ordered Al<sub>0.75</sub>Ga<sub>0.25</sub>Sb (space group No. 215) was studied in LDA (VWN), where its theoretical E<sub>g</sub> equals 0.28 eV. When unstrained La2NiO4 (Cmce) is measured, the volume is 13.47 Å³/atom (diffraction). La<sub>2</sub>NiO<sub>4</sub> (space group No. 69) (+1.2% (110) biaxial strain) was studied in PET-OMat-S (machine-learned potential), where its mean atomic volume equals 13.9 A^3/atom. Within MACE-MPA-0 (machine-learned potential), Cr<sub>4</sub>MgO<sub>8</sub> (space group No. 216) is found to have a mean atomic volume of 11.2 A^3/atom. Within PBE0+D3(BJ), Al<sub>2</sub>LuO<sub>6</sub>Sc (space group No. 14) is found to have a theoretical min. direct gap of 5.566 eV. Within MACE-MPA-0 (machine-learned potential), Cs<sub>3</sub>Sr (space group No. 221) is found to have a mean atomic volume of 96.0 A^3/atom. Within r2SCAN, ordered AlAs<sub>0.25</sub>P<sub>0.75</sub> (space group No. 215) is found to have an incompressibility of 87 GPa. shcherbinaite (O<sub>5</sub>V<sub>2</sub>) was studied in PBE, where its m<sub>h</sub>* (harmonic average over directions) equals 3.324 mₑ. Within SevenNet-l3i5 (machine-learned potential), RbNiCl3 (space group P63/mmc) (-2.25% biaxial strain in the (0001) plane) is found to have a strain energy of 3.720 meV/atom and a mean in-plane normal stress in the tension-positive convention of -1.084 GPa. Within PBE, InAlPAs (space group Pmm2) (+1% uniaxial strain along [100]) is found to have an electron band mass of 0.11 mₑ. Within PBE+D3(BJ), CaLiMg<sub>2</sub> (space group No. 123) (+3.6% (001) biaxial strain) (remark: doubtful) is found to have a strain energy of 9.366 meV/atom. Within PBEsol, CoCu (space group P-6m2) (-0.8% biaxial strain in the (11-20) plane) is found to have a lattice parameter along the a axis of 2.449 Å, a c-axis length of 4.136 Å, a D<sub>calc</sub> of 9.391 g/cm3, a ⟨d<sub>NN</sub>⟩ of 2.449 Å, a minimum first-shell distance around Cu of 2.449 Å and a distance from Cu to its farthest first-shell neighbor of 2.513 Å. CdMg<sub>2</sub>O<sub>4</sub>Zn (space group No. 6) was studied in MACE-MPA-0 (machine-learned potential), where its mean atomic volume equals 13.3 A^3/atom. Within LDA, SnSiO4 (space group Cmmm) (-1% biaxial strain in the (001) plane) is found to have a mean atomic volume of 9.6 A^3/atom. Na2H2OS (space group Pm) was studied in HSE06@PBE, where its theoretical E<sub>g</sub> equals 4.14 eV. Fe2Ni2N (space group P4/mmm) (+1.2% biaxial strain in the (001) plane) was studied in PBE, where its strain perpendicular to the (001) plane equals -0.790 %. An isolated sheet of MoS<sub>3</sub>SeW (uniaxially strained in-plane by +1.6%, normal to a shortest lattice vector) was studied in PBE0@PBE (remark: doubtful), where its ionization potential equals 6.45 eV. Within MACE-MPA-0 (machine-learned potential), ordered Hf<sub>0.5</sub>Zr<sub>0.5</sub>N (space group No. 129) is found to have an elastic stiffness c44 of 103.5 GPa, a polycrystalline Poisson's ratio ν (Hill average) of 0.292, a longitudinal sound speed in the polycrystalline material of 6.478 km/s, a transverse sound velocity v<sub>t</sub> of the polycrystalline aggregate of 3.512 km/s and a Debye temperature (elastic) of 510.2 K. Within HSE06@PBE, ZnSiN2 (space group P3m1) is found to have a theoretical E<sub>g</sub> of 2.23 eV. Ge<sub>3</sub>V (space group No. 223) (+0.8% [111] uniaxial strain) was studied in MACE-MPA-0 (machine-learned potential), where its strain energy equals 0.258 meV/atom and its applied uniaxial stress (σ > 0 for tension) equals 0.708 GPa. Within PBE, AlO<sub>6</sub>Sm<sub>2</sub>Ti (space group No. 123) (pressure: 1.5 GPa) is found to have a density of electronic states g(E) within roughly 0.2 eV on either side of the Fermi level of 1.477 states/eV per atom, a spin polarization around the Fermi energy of 98.85 % and a max. atomic spin moment m<sub>s</sub> of 5.300 Bohr magnetons. Within PBE, CTiO4 (space group I41/amd) (remark: without LO-TO splitting) is found to have a highest phonon wavenumber at q = 0 (without LO–TO splitting) of 976 1/cm. Within PBEsol, HgTiV (space group No. 107) (cell parameters taken from ScVHg) (remark: doubtful: the cells may be in different spin or electronic states, so their differences needn't come from the stated change) is found to have a density of electronic states g(E) within roughly 0.2 eV on either side of the Fermi level of 1.401 states/eV per atom and an average v<sub>F</sub> of 1.922 10⁵ m/s. Within PBE, PbS<sub>2</sub>Ta (space group No. 194) (-0.8% (0001) biaxial strain) is found to have a mean atomic volume of 21.9 A^3/atom. ordered PdGe<sub>0.25</sub>Si<sub>0.75</sub> (space group No. 6) was studied in revPBE, where its mean atomic volume equals 15.8 A^3/atom. Within PBE, beta′-AuZn (remark: without LO-TO splitting) is found to have a highest phonon wavenumber at q = 0 (without LO–TO splitting) of 128 1/cm. In experiments on PbSnO3 (Fd-3m), the volume is 15.39 Å³/atom (diffraction). Within rev-vdW-DF2, PbSnO3 (space group P4mm) is found to have a mean atomic volume of 14.0 A^3/atom. HfO<sub>8</sub>SiSnTi (space group No. 119) (pressure: 8 GPa) was studied in PBEsol, where its volume change equals -3.435 %. Ge<sub>5</sub>Se<sub>6</sub>Sn (space group No. 6) (+0.5% (001) biaxial strain) was studied in r2SCAN, where its theoretical min. direct gap equals 0.190 eV. GeO<sub>8</sub>Si<sub>2</sub>Sn (space group No. 65) was studied in PBEsol, where its mean atomic volume equals 9.3 A^3/atom. Within rev-vdW-DF2, Ge<sub>2</sub>SSe<sub>3</sub>Sn<sub>2</sub> (space group No. 6) (+0.8% (001) biaxial strain) is found to have a distance from S to its farthest first-shell neighbor of 2.538 Å and a strain perpendicular to the (001) plane of -0.438 %. Cl<sub>2</sub>NaTl (space group No. 123) was studied in r2SCAN, where its theoretical min. direct gap equals 3.792 eV. In the lab, PSe3Sn (P21/c) shows a band gap of 1.73 eV (single crystal). Within HSE06@PBE, PSe<sub>3</sub>Sn (space group No. 14) is found to have a theoretical min. direct gap of 2.093 eV.